AsCV2 MAX phase
functional: r2SCAN+rVV10
spin moment per V atom: 0.00 μB

AsBrHg3S4 (space group P63mc, no. 186)
functional: HSE06+D3
theoretical VBM–CBM gap: 2.31 eV
experiment: optical gap = 2.43 eV (taken as an indirect gap, at room temperature, from a Tauc plot of absorption, on a single crystal)

Hg3K2S8Sn2 (space group Aea2, no. 41)
functional: r2SCAN+rVV10
formation energy: -0.66 eV atom⁻¹

wurtzite InN (space group P63mc, no. 186)
functional: DFT-LDA
remark: without LO-TO splitting
highest optical phonon frequency at Γ: 579 cm⁻¹
experiment: InN (F-43m): highest zone-centre phonon = 457 cm⁻¹ (film, Raman scattering)

spinel CdCr2Se4 (space group Fd-3m, no. 227)
functional: BEEF-vdW
bulk modulus K: 60 GPa
experiment: bulk modulus = 81 GPa (powder, 300 K, synchrotron XRD in helium)

α-B3BiO6
functional: B3LYP
remark: it relaxed far from the starting structure
second-order elastic constant C33: 124 GPa
second-order elastic constant C44: 8.8 GPa
second-order elastic constant C66: 69.0 GPa

Ruddlesden–Popper O7Sr3Ti2, on the r2SCAN structure
functional: PBE0
theoretical minimum direct band gap: 4.46 eV

skutterudite LaP12Ru4
functional: r2SCAN meta-GGA
formation energy: -0.77 eV atom⁻¹

sulvanite Cu3S4V
functional: RPBE
average volume per atom: 21.1 Å³ per atom
experiment: volume = 19.59 Å³/atom (diffraction)

OTeTh (space group P4/nmm, no. 129)
functional: PBE0
remark: it relaxed far from the starting structure
theoretical VBM–CBM gap: 2.05 eV
experiment: optical gap = 1.45 eV (at an unstated temperature, by optical absorption, on a single crystal)

hexagonal CrH (space group P63/mmc)
functional: rev-vdW-DF2
net magnetization: 0.00 μB per atom

CCr2Ge MAX phase
functional: rVV10
spin moment per Cr atom: 0.72 μB

CsCl-type TmCd (space group Pm-3m)
functional: DFT (PBE)
bulk modulus K: 61 GPa

H9K2Re (space group P-62m, no. 189), on the r2SCAN structure
functional: r2SCAN+DMFT at 600 K with a fixed double counting, paramagnetic
theoretical VBM–CBM gap: 5.70 eV

K2O9Si4 wadeite
functional: r2SCAN meta-GGA
formation energy: -2.86 eV atom⁻¹
experiment: K2O9Si4 (phase not stated): formation enthalpy = -2.9921 eV/atom (298 K, crystalline, from the elements)

pyrite-type P2Si
functional: PBE+D3
theoretical VBM–CBM gap: 0.00 eV
experiment: P2Si (phase not stated): band gap = 2.0 eV

spinel MnCr2S4 (space group Fd-3m)
functional: vdW-DF-cx
longitudinal sound velocity: 5.71 km s⁻¹
speed of sound (shear): 2.91 km s⁻¹
T_Debye: 372 K

β-GaS (space group P63/mmc)
functional: revPBE+D3, Reuss's bound, as under hydrostatic pressure
bulk modulus K: 38 GPa
experiment: bulk modulus = 37 GPa

CY2 electride
functional: DFT-LDA
formation energy: -0.33 eV atom⁻¹

C6CrO6 (space group Pnma, no. 62)
functional: PBE0
theoretical minimum direct band gap: 5.76 eV

Eu3Sb4S9 (space group Pnma), on the r2SCAN structure
functional: HISS
theoretical VBM–CBM gap: 1.00 eV

O'3-NaNiO2
functional: DFT (PBEsol)
a: 5.380 Å
length of lattice vector b: 2.821 Å
unit-cell edge length c: 5.524 Å
interaxial angle β: 111.01 deg
experiment: a = 5.319, b = 2.845, c = 5.583 Å (Rietveld refinement of powder X-ray and neutron diffraction, on the paper's own axes)

CeP2S7Tl2 (space group P21/c, no. 14)
functional: vdW-DF2
remark: in its own antiferromagnetic order
net magnetization: 0.00 μB per atom

B2 MgY
functional: HSE06 hybrid DFT
isotropic modulus of rigidity: 27.0 GPa
Young's modulus of a randomly oriented polycrystal: 67.4 GPa
isotropic transverse contraction ratio: 0.247
second-order elastic constant C11: 60.9 GPa
second-order elastic constant C12: 36.3 GPa
second-order elastic constant C13: 36.3 GPa
experiment: shear modulus = 26.8 GPa (Voigt average from measured stiffnesses), C11 = 53.3 GPa, C12 = 36.4 GPa